First-principles data

When 1T-NbS₂ (+2% uniaxial strain along [11-20]) is calculated with rev-vdW-DF2, the cell volume per atom is 19.1 Å³/atom. When BiTlLiCs (R3m) is calculated with GGA-PBEsol, the cell volume per atom is 36.2 Å³/atom. We ran PBEsol+D3(BJ) on cubic antiperovskite SnBa₃O and found that its cell volume per atom is 30.4 Å³/atom. When it is measured, the volume is 32.34 Å³/atom (diffraction). We ran rev-vdW-DF2 on PdPt₃Se₈ (R3̄m) and found that its cell volume per atom is 22.4 Å³/atom.